Formula  Space group  Case  Functional  Remark  Result  experimental value
ZnTiO3  P21/c  -  r2SCANh  -  calculated E_g^dir 4.22 eV; volumetric mass density 5.32 g/cm^3; ΔE vs. competing phases 47 meV per atom  ZnTiO3 (R-3): band gap = 3.1 eV, density = 5.12 g/cm³ (298 K)
CdSiAs2  P-42c  (102) surface  r2SCAN+rVV10  may be polar  surface energy per unit area 0.72 J m-2  -
Cs5SnP3  P21/c  -  r2SCAN meta-GGA  -  mean atomic volume 38.1 Å³ per atom  -
GaAl2P3  Amm2  -  HSE06 hybrid DFT  -  calculated bandgap energy 2.21 eV  -
Cr3ReB8  Pm  -  r2SCAN meta-GGA  -  net magnetic moment μ 0.00 μ_B/atom  -
Mg2GaSbN4  I-4  temperature: 300  r2SCAN meta-GGA  -  κ_ph ∥ c (300 K, BTE, r2SCAN) 58.91 W/mK  -
Ga2SeS  P6_3mc  -  r2SCAN+rVV10  -  volumetric mass density 4.51 g/cm^3; ΔE vs. competing phases 11 meV per atom; atomization energy per atom 3.67 eV atom⁻¹  -
LiSc5Zr3N9  Imm2  -  r2SCAN meta-GGA  -  mean atomic volume 11.5 Å³ per atom  -
FeIrO2  R-3m  -  r2SCAN+U  -  largest atom-resolved magnetic moment 3.84 μB; J_s 1.13 T; unsigned degree of spin polarisation at E_F 41 %; energy of the lowest non-ferromagnetic order relative to the ferromagnetic state 32 meV per magnetic atom  -
DyBi2O4Cl  P4/mmm  -  HSE06 hybrid DFT  4f moments left out  net magnetic moment μ 0.00 μ_B/atom  -
CaCdS2  P3m1  (01-11) face  r2SCAN meta-GGA  -  surface energy per unit area 0.48 J m-2  -
Hf6InSb  Pm-3  spin-orbit: if heavy  derived from Eliashberg theory (on r2SCAN's linear response, with PBEsol's spin-orbit correction)  -  pair-breaking current density in the absence of defects 37 MA/cm²  -
Cs3Bi2V3O12  C2/c  -  r2SCAN meta-GGA  -  mean atomic volume 18.0 Å³ per atom  -
V3Zn2N  P4_132  -  r2SCAN meta-GGA  -  compression modulus 210 GPa  -
LiAgSb2Se4  P21/m  -  MPB, on r2SCAN with the gap of HSE06  -  min. pitch of two adjacent waveguides operating at 1550 nm 1048 nm  -
zinc-blende GeSi  F-43m  temperature: 300, mass of: Si, mass: 33.0  Boltzmann equation in r2SCAN+rVV10, with Si's mass set to 33  -  wave-like tunneling fraction of the lattice thermal conductivity at 300 K from the Boltzmann transport equation in r2SCAN with the mass of one element altered 0.00 %; r2SCAN BTE 4ph share of heat-carrying phonon scattering at T = 300 K with mass substitution on one element 12.0 %; phonon mean free path at 50% cumulative lattice thermal conductivity at 300 K (BTE, r2SCAN, one element's mass changed) 798.9 nm; κ_L along a at 300 K (BTE, r2SCAN, one element's mass modified) 117.81 W/mK; b-axis lattice thermal conductivity at 300 K (BTE, r2SCAN) with the atomic mass of one element changed 117.81 W/mK; phonon thermal conductivity in the c direction at 300 K from the BTE with r2SCAN force constants and one element assigned a different mass 117.81 W/mK  -
Ti3Ta3C4N2  P-3m1  -  r2SCAN meta-GGA  -  compression modulus 307 GPa  -
Li3CaY12O12N4  Im-3m  -  r2SCAN, for the best-conducting or the mean polarisation  -  lowest plasmon energy ħω_p (highest-conductivity or averaged polarization) 2.51 eV  -
Si3Te5S  P2_1/c  -  r2SCAN meta-GGA  -  compression modulus 16 GPa  -
Rb2Ce2S5  Cmce  -  r2SCAN+rVV10  -  ΔH_f -1.89 eV atom⁻¹  -
In7SnO12  R-3  -  r2SCAN meta-GGA  -  compression modulus 169 GPa  -
Li2CuSi  F-43m  -  r2SCAN meta-GGA  -  ΔH_f -0.28 eV atom⁻¹  -
CsRb2Ca2VMo2O12  C2/c  -  r2SCAN meta-GGA  -  mean atomic volume 19.1 Å³ per atom  -
PdHg  P6_3/mmc  -  PBEsol, at 300 K with vibrations  -  vibrationally corrected PBEsol equilibrium volume at 300 K 17.73 Å³ per atom  PdHg (P4/mmm): volume = 16.95 Å³/atom (diffraction)